Computed values

cubic mercury telluride [F-43m] / rVV10 / cell length a: 6.675 Å [experiment: a = 6.461 Å (zinc-blende)]
cubic Cr3Ir [Pm-3n] / revPBE+D3 / P-wave velocity: 5.81 km/s / transverse speed of sound: 3.17 km/s / Debye temperature: 454 K [experiment: Debye temperature = 449 K (calorimetric, specific heat)]